DFT results

Formula & Symmetry & Case & lab value & Functional & Theoretical energy gap [eV] \\
\hline
chalcopyrite copper indium diselenide & I-42d, #122 & (110)-oriented surface, 4.1 Å slab & bulk CuInSe2 (chalcopyrite, I-42d): band gap = 1.01 eV (quoted experimental gap-composition relation) & HSE06 & 2.26 \\